Computed values

Q: What does rVV10 give for orthorhombic Sn2AsBr in #38 (pressurized to 1 GPa)?
A: The average volume per atom is 28.3 Å³/atom.

Task: estimate the GGA-PBEsol result for tetragonal Cd2SSe in #115.
Answer: unit cell dimension a 4.215 Å, lattice parameter c 5.960 Å, density 5.267 g/cm3 and mean distance to the closest neighbouring atom 2.561 Å

Q: What does GGA-PBEsol give for 8H-ZnS?
A: The hole effective mass (harmonic mean over directions) is 0.388 m_e.
Measurements on ZnS (phase not stated) find a hole mass of 0.59 m_e.

Task: estimate the GGA-PBE result for rhombohedral Li2ZrTeO6 in #146 (+1.6% biaxial strain parallel to (0001)).
Answer: average volume per atom 11.3 Å³/atom
Experimentally, unstrained Li2ZrTeO6 (R3) has a volume of 10.69 Å³/atom (diffraction).

Q: What does GGA-PBE give for monoclinic SnGe2Si3N8 in #6 (-2.4% biaxial strain parallel to (010)) (remark: without LO-TO splitting)?
A: The maximum zone-center phonon frequency (no LO-TO splitting) is 1008 1/cm.

Q: What does rev-vdW-DF2 give for trigonal AuBNCl in #156?
A: The average volume per atom is 14.7 Å³/atom.

Q: What does GGA-PBEsol give for Y5Si3 in P63/mcm (-1% uniaxial strain along [0001])?
A: The average volume per atom is 23.7 Å³/atom.

Task: estimate the rev-vdW-DF2 result for α-SnSe ([001]–[100] shear strain: +2.25%).
Answer: hole effective mass (harmonic mean over directions) 0.267 m_e, E_strain 0.657 meV/atom and σ_shear 0.343 GPa
When unstrained SnSe (orthorhombic, Pnma) is measured, the hole mass is 0.15 m_e (density-of-states).

Q: What does PBEsol+D3 give for InGa2N3 in P63mc?
A: The average volume per atom is 12.7 Å³/atom.

Q: What does GGA-PBEsol give for trigonal GaAlNP in #156 (pressurized to 1.5 GPa)?
A: The calculated bandgap is 0.00 eV.

Task: estimate the GGA-PBE result for orthorhombic PdSn4 in #68.
Answer: density 7.748 g/cm3, mean distance to the closest neighbouring atom 2.826 Å, unit cell dimension a 6.540 Å, unit-cell parameter b 11.67 Å, lattice parameter c 6.530 Å and ⟨dNN⟩ (Pd site, 8-fold coordination) 2.833 Å
Experimentally, it has a = 6.441 Å (298 K, Bond X-ray diffractometry, on the paper's own axes).

Task: estimate the GGA-PBEsol result for tetragonal Ba4Al2TaNbO12 in #139.
Answer: calculated Eg^dir 0.565 eV

Task: estimate the HSE result for tetragonal Sr2SnRuO6 in #123.
Answer: highest spin moment of any atom 1.494 μB

Task: estimate the GGA-PBEsol result for tetragonal Fe2Co3Pt3 in #115.
Answer: mean density of states in a window of roughly ±0.2 eV centred on EF 0.842 states/eV per atom, spin polarization P close to the Fermi level -43.01 % and highest spin moment of any atom 2.955 μB

Task: estimate the GGA-PBE result for galena (PbS) (remark: without LO-TO splitting).
Answer: maximum zone-center phonon frequency (no LO-TO splitting) 45 1/cm
As measured, PbS (Fm-3m) has a highest zone-centre phonon of 65.04 cm⁻¹ (300 K, zone-centre TO phonon).

Task: estimate the HSE result for rhombohedral Na2HfMoO6 in #146.
Answer: calculated bandgap 3.10 eV